First-principles data

According to rSCAN, trigonal Cr2NbMoN4 (P3m1) has a density of states within about 0.2 eV of the Fermi level of 0.493 states/eV per atom.
At the GFN1-xTB (tight binding) level, W6ZnSiSe6 (P-6) (at 9 GPa) shows a volume of 17 Å³ per atom.
According to r2SCAN, WO3 (Cmcm) (+1.5% shear strain between [001] and [100]) has an energy relative to the unstrained cell of 0.674 meV/atom and a shear stress of 1.041 GPa.
According to PBE, orthorhombic Li2PbMoSe4 (Pmm2) (under 2 GPa) has a net magnetic moment of 0.2 μB per atom.
At the rev-vdW-DF2 level, trigonal Sc2Ge2Te5 (P-3m1) ((10-10) biaxial strain, ε = -0.8%) shows an energy relative to the unstrained cell of 0.926 meV/atom and a mean in-plane stress, positive in tension of -0.625 GPa.
According to PBE+D3(BJ), W2Mo2SeTe7 (Pm) (-1% biaxial strain in the (001) plane) has a density of states within about 0.4 eV of the Fermi level of 0.309 states/eV per atom, an energy relative to the unstrained cell of 1.971 meV/atom and a mean in-plane stress, positive in tension of -1.435 GPa.
At the r2SCAN level, Pt2GeSi (Pmc21) shows a density of states within about 0.2 eV of the Fermi level of 0.230 states/eV per atom.
According to EAM (force field), orthorhombic FeCo7 (Cmm2) (-1% uniaxial strain parallel to [010]) has an energy relative to the unstrained cell of 1.008 meV/atom and a uniaxial stress, positive in tension of -2.896 GPa.
According to PBE, willemite-II Si3N4 has a volume of 10 Å³ per atom. As measured, Si3N4 (P63/m) has a volume of 10.40 Å³/atom (295 K, diffraction).
At the PBE+D3(BJ) level, orthorhombic AlB7P8 (Imm2) shows a mean electron effective mass of 0.36 electron masses.
At the r2SCAN level, Sc2O3 (R-3c) (-2% uniaxial strain along [1-100]) shows a volume of 12 Å³ per atom. When unstrained Sc2O3 (Ia-3) is measured, the volume is 11.96 Å³/atom (diffraction).
According to GFN1-xTB (tight binding), In3GaN3As (P3m1) (+4.5% shear strain between [0001] and [11-20]) has an energy relative to the unstrained cell of 1.622 meV/atom and a shear stress of 0.655 GPa.